NaAsF6 (R-3): theory against experiment

Lattice constant c. Calculations give 14.25 Å with GGA-PBEsol, 14.14 Å with r²SCAN and 14.32 Å with GGA-PBE. In the lab it is 13.979 Å (powder XRD).

Lattice constant a. Calculations give 5.071 Å with r²SCAN and 5.381 Å with GGA-PBEsol. Measurements give 5.336 Å (powder XRD).